First-principles data

Within r²SCAN, BaCo2Si (barium cobalt silicide) (space group #194) (remark: doubtful) is found to have a mean atomic volume of 20.8 Å³/atom.
Within LDA, SrPdMnGe2 (strontium palladium manganese germanide) (space group #119) is found to have a mean atomic volume of 18.2 Å³/atom.
Within MACE-MPA-0 (machine-learned potential), In2Al4N5Sb (space group P3m1) is found to have a min. optical phonon freq. at Γ (imag. as negative) of 25.98 cm-1.
Within PBEsol, intermetallic TaMnAl2 (space group #123) is found to have a magnetic moment of 0.50 μ_B/atom.
Within HSE06+D3, C4H10Cl2N10Zn (space group #15) (biaxial ε∥ = +1.2%, (001) plane) is found to have a mean atomic volume of 11.2 Å³/atom. In experiments on unstrained C4H10Cl2N10Zn (C2/c), the volume is 11.06 Å³/atom (120 K, diffraction).
intermetallic CoNi2Ga (space group #123) was studied in r²SCAN, where its D(E) averaged from about 0.2 eV below to about 0.2 eV above EF equals 0.582 states/eV per atom, its ⟨vF⟩ equals 2.850 10⁵ m/s, its spin polarisation near the Fermi level equals -62.22 % and its largest atomic spin magnetic moment equals 1.750 Bohr magnetons.
Mo4CrSi3 (space group I4/mcm) was studied in GAM, where its D(E) averaged from about 0.4 eV below to about 0.4 eV above EF equals 0.729 states/eV per atom.
Hg2Mg4STe5 (space group #156) (P = 3 GPa) was studied in optB88-vdW, where its mean atomic volume equals 24.9 Å³/atom.
intermetallic NdAgIn3 (space group #107) was studied in PBEsol, where its mass density equals 8.024 g/cm³, its mean nearest-neighbour distance equals 2.833 Å, its a-axis lattice constant equals 4.499 Å, its cell parameter along the c axis equals 12.20 Å and its average of the 5 shortest interatomic distances from the Ag site equals 2.731 Å.
GeSSe3Sn (space group #156) was studied in HSE12s, where its computed Eg equals 0.55 eV.
kotulskite (PdTe) was studied in HSE06, where its computed Eg equals 0.00 eV. When it is measured, the band gap is 0 eV (NiAs type, a metal, no gap).
Within r²SCAN, Mo3PtB4 (molybdenum platinum boride) (space group #47) (+1.5% strain along [100], no Poisson relaxation) is found to have a R(589 nm) of 59.59 %, a refractive index at a wavelength of 589 nm of 3.188, an imaginary refractive index (589 nm) of 3.744, a refractive index at a wavelength of 193 nm of 2.096 and an imaginary refractive index (193 nm) of 2.296.
intermetallic Mo3Rh4Co (space group #35) was studied in r²SCAN, where its mass density equals 11.23 g/cm³, its mean nearest-neighbour distance equals 2.626 Å, its a-axis lattice constant equals 5.388 Å, its cell length b equals 7.563 Å, its cell parameter along the c axis equals 5.503 Å and its average of the 12 shortest interatomic distances from the Rh site equals 2.714 Å.
Within HSE06, In2GaN3 (space group Immm) is found to have a computed smallest direct gap of 1.634 eV.
intermetallic HfTaMn2 (space group #141) was studied in PBEsol+DMFT, where its largest long-lived d-shell local moment in the paramagnetic state equals 0.259 Bohr magnetons, its maximum short-time (τ = 0) d-shell moment equals 1.827 Bohr magnetons and its quasiparticle mass renormalisation equals 1.328.
Within r²SCAN, intermetallic Ru2PtAl3 (space group #123) is found to have a mean atomic volume of 13.5 Å³/atom.
Within PBEsol, Sr2Pd4As3Pb (space group P-4m2) (-2.25% biaxial strain in the (110) plane) is found to have a D(E) averaged from about 0.2 eV below to about 0.2 eV above EF of 0.533 states/eV per atom and an average in-plane stress (σxx + σyy)/2 (tensile > 0) of -2.571 GPa.
Within PBEsol+SOC, MnCoGe (space group I4mm) is found to have a magnetic moment of 0.98 μ_B/atom. In the lab, MnCoGe (Pnma) shows a net moment of 1.38 μB/atom.
Within r²SCAN, InGaTe2 (indium gallium telluride) (space group #23) (P = 0.5 GPa) is found to have a mean atomic volume of 30.4 Å³/atom.
Within SCAN, As4Ca3N2Sr3 (space group #189) is found to have a computed smallest direct gap of 1.180 eV.
intermetallic Hf4Ru5Zn (space group #123) (P = 5 GPa) was studied in PBEsol, where its mean atomic volume equals 15.5 Å³/atom.
Within HSE06, intermetallic Ti3MoAl2 (space group #164) (-0.75% axial strain in the [0001] direction) is found to have a computed Eg of 0.00 eV.
La2RhPt3Ge4 (lanthanum rhodium platinum germanide) (space group #115) was studied in r²SCAN, where its E_form equals -1.04 eV/atom.
Within LDA, CdZn2BiSb (space group P-3m1) (-1.5% biaxial strain in the (0001) plane) is found to have a D(E) averaged from about 0.2 eV below to about 0.2 eV above EF of 0.360 states/eV per atom.